Computed values

formula & space group & case & measured & functional & remark & result \\
\hline
CaIr2P2 & P3_221 & - & - & r²SCAN & - & isotopically pure average lattice thermal conductivity at 300 K (r2SCAN, BTE) 4.93 W/m·K; four-phonon contribution to the total scattering rate of heat-carrying phonons at 300 K (BTE, r2SCAN) 3 % \\
ZrWRe2 & Fm-3m & - & - & r²SCAN & - & E_f -0.21 eV atom⁻¹ \\
KYCdTe3 & R3m & - & - & r²SCAN+rVV10 & - & E_f -1.26 eV atom⁻¹ \\
RbBe2(BO3)F2 & R32 & - & optical gap = 8.18 eV (UV absorption edge) & HSE & - & theoretical E_g (direct) 7.95 eV \\
LiMo2S4 & I4_122 & - & - & r²SCAN & the magnetic order is undecided & maximum local magnetic moment 1.45 μB; magnetic polarization J 0.00 T; magnitude of the spin polarisation of the Fermi-level density of states 0.0 % \\
InSnP & P3m1 & - & - & r²SCAN & - & net magnetization 0.00 μB/atom \\
Lu(BF4)F2 & P-4m2 & - & - & r²SCAN, of the electrons alone, at long wavelengths & - & index of refraction 1.396; Δn 0.017 \\
SrAl4 & I4/mmm & - & - & phonons alone in PBEsol, at 300 K & - & electron λ_mfp(300 K) 10.8 nm \\
A15 Mo3Ge & Pm-3n & - & formation enthalpy = -21 kJ/mol & r²SCAN & - & E_f -0.15 eV atom⁻¹ \\
MgZnSi & F-43m & - & - & r²SCAN & - & volumetric mass density 3.70 g/cm^3; energy relative to competing phases 134 meV atom⁻¹; energy of cohesion 2.62 eV atom⁻¹; DOS at the Fermi level 0.14 per eV per atom \\
Zn3Te2I2 & P-4m2 & - & - & r²SCAN+rVV10 & - & V/N 31.6 A^3/atom \\
MgHgIn & Pmma & - & - & r²SCAN & - & solar absorptance α_s (flat surface) 13 %; localized surface plasmon resonance quality factor −ε_1/ε_2 at 250 nm 3.26; R at 250 nm 80 %; light transmittance τ_v of a layer of thickness 10 nm under daylight illumination 22 %; reflectivity difference ΔR between polarisations at λ = 250 nm 6 points \\
rhombohedral indium monoselenide & - & - & band gap = 1.35 eV (at an unstated temperature, from exciton peaks in transmission) & an optimally tuned hybrid with spin-orbit coupling & - & theoretical VBM–CBM gap 1.36 eV \\
Na2LiGa3I12 & I-4 & - & - & r²SCAN+rVV10 & - & V/N 41.8 A^3/atom \\
Na2Pb2O3 & I213 & - & - & r²SCAN, of the electrons alone, at long wavelengths & - & index of refraction 2.404; Δn 0.000 \\
MgCdIn & Imm2 & - & - & r²SCAN & - & E_f -0.06 eV atom⁻¹ \\
NdRe4Si2 & Cmmm & - & - & GGA-PBEsol & - & V/N 16.7 A^3/atom \\
alpha-quartz silicon dioxide & P3_221 & temperature: 300 & - & r²SCAN & - & four-phonon contribution to the total scattering rate of heat-carrying phonons at 300 K (BTE, r2SCAN) 27 %; cutoff MFP giving half of the total lattice thermal conductivity at 300 K by the BTE with the r2SCAN meta-GGA 7.5 nm \\
BaMg2Pd & Cmcm & - & - & r²SCAN & - & ⟨σ_abs⟩/V over the 700–1350 nm band for a small sphere in H₂O 6.3 μm² per μm³; ⟨σ_abs⟩/V over the 400–700 nm band for a small sphere in H₂O 28.1 μm² per μm³ \\
rubidium dimolybdate & Ama2 & - & - & r²SCAN+rVV10 & - & volumetric mass density 4.14 g/cm^3; energy relative to competing phases 9 meV atom⁻¹; energy of cohesion 5.32 eV atom⁻¹ \\
Pb2BrCl3 & Pmn21 & - & - & r²SCAN+rVV10 & - & net magnetization 0.00 μB/atom \\
PbSb2O6-type calcium metaantimonate & - & temperature: 300, carriers: electrons, doping: 19 & band gap = 3.6 eV (layered structure) & r²SCAN & - & theoretical band gap with SOC 3.67 eV \\
Zr2ReTc3 & P6_3/mmc & - & - & linear response in r²SCAN & - & λ_e-ph 1.15 \\
Li2V8Au3H7 & I4mm & - & - & r²SCAN & - & volumetric mass density 8.62 g/cm^3; energy relative to competing phases 87 meV atom⁻¹; energy of cohesion 3.58 eV atom⁻¹; DOS at the Fermi level 0.43 per eV per atom \\
BaAg2Bi2 & P21/m & - & - & r²SCAN+rVV10 & - & net magnetization 0.00 μB/atom \\
NaB2N2 & Pmc2_1 & - & - & r²SCAN+rVV10 & - & smallest principal plasma frequency ħω_p 0.94 eV; solar absorptance α_s (flat surface) 43 %; localized surface plasmon resonance quality factor −ε_1/ε_2 at 633 nm 0.00; R at 633 nm 66 % \\
cadmium selenate & Pmn2_1 & - & - & DD-r²SCANH with spin-orbit coupling & - & lowest direct band-to-band transition energy minus band gap in DD-r2SCANH 0.16 eV \\
β-antimony tribromide & - & - & - & r²SCAN+D4 & - & net magnetization 0.00 μB/atom \\
Pt7Ga & Fm-3m & - & - & linear response in r²SCAN & - & λ_e-ph 0.61 \\
LuHg2 & P6/mmm & - & - & r²SCAN+rVV10 & - & solar absorptance α_s (flat surface) 36 %; localized surface plasmon resonance quality factor −ε_1/ε_2 at 633 nm 0.37; R at 633 nm 60 %; light transmittance τ_v of a layer of thickness 10 nm under daylight illumination 30 %; reflectivity difference ΔR between polarisations at λ = 633 nm 10 points \\
KYO2 & Fd-3m & - & - & r²SCAN & - & net magnetization 0.00 μB/atom \\
LiHgBi & F-43m & - & - & r²SCAN & - & E_f -0.27 eV atom⁻¹ \\